DFT results

InAlO<sub>3</sub> (Cm, no. 8) | DFT-r2SCAN (remark: doubtful: it includes the strain energy of another functional's geometry) | ΔH<sub>f</sub> -2.46 eV/atom
HfZrPd<sub>2</sub>Sn<sub>2</sub> (P-4m2, no. 115), 1 + 1 superlattice | DFT-PBEsol | atomic volume 20.8 Å³ per atom
MgScAu6 (P-3m1), 2 + 2 superlattice | DFT-PBE | atomic volume 18.1 Å³ per atom
HfSTe, freestanding sheet, two layers, parallel, Te over Hf | DFT-PBEsol (remark: doubtful) | work function 4.96 eV
La2PbSn5 (Pmmm) | DFT-PBEsol | theoretical density 8.313 g/cc | mean nearest-neighbour (NN) spacing 3.342 Å | a 4.755 Å | length of lattice vector b 4.760 Å | length of lattice vector c 9.520 Å | average nearest-neighbor distance around La (CN = 12) 3.365 Å
hafnium diselenide (HfSe<sub>2</sub>), freestanding sheet, two layers, parallel, Se over Se | PBE+D3(BJ) | calculated energy band gap 0.41 eV
indium monosulfide (InS), freestanding sheet, two layers, parallel, S over S | PBE+D3(BJ) | a 3.857 Å | mean nearest-neighbour (NN) spacing 2.529 Å | distance between the outermost atomic planes 13.99 Å | distance between the centres of the two layers 8.797 Å
SiGeTeS<sub>3</sub> (P2, no. 3), 2 + 2 superlattice | DFT-PBE | average nearest-neighbor distance around Si (CN = 3) 2.157 Å | average nearest-neighbor distance around Ge (CN = 3) 2.271 Å
W (Im-3m) | DFT-PBE | theoretical density 18.90 g/cc | mean nearest-neighbour (NN) spacing 2.758 Å | a 3.185 Å | average nearest-neighbor distance around W (CN = 8) 2.758 Å; vs experimental value: density 19.3 g/cm³ (bcc, wire), a = 3.165 Å (powder, X-ray diffraction standard value)
LaYLuAlO<sub>6</sub> (R3, no. 146), 1 + 1 superlattice | DFT-PBEsol | ΔH<sub>f</sub> -3.35 eV/atom
Pd2Ni2SeSTe2 (P3m1), 1 + 1 superlattice | rSCAN | average DOS within approximately ±0.4 eV of the Fermi level 0.573 states/eV per atom
TaNbCN (Pmma, no. 51), 1 + 1 superlattice | DFT-PBE | ΔH<sub>f</sub> -0.85 eV/atom
Co<sub>4</sub>NiPtCu<sub>2</sub> (P2/m, no. 10), 1 + 1 superlattice | SevenNet-l3i5 (machine-learned potential) | bulk modulus K 205 GPa
Mo₂SSe₂Te (R3m), superlattice with 1/1 periodicity | DFT (LDA) | c<sub>33</sub> 48.40 GPa | c<sub>44</sub> 18.80 GPa | Poisson's ratio (Voigt–Reuss–Hill average) 0.220
VWFe<sub>4</sub>Al<sub>2</sub> (P4/mmm, no. 123), 1 + 1 superlattice | DFT (LDA) (remark: doubtful) | average DOS within approximately ±0.4 eV of the Fermi level 0.620 states/eV per atom
PdNiSe<sub>4</sub> (P2/m, no. 10) | DFT-r2SCAN | average DOS within approximately ±0.4 eV of the Fermi level 0.402 states/eV per atom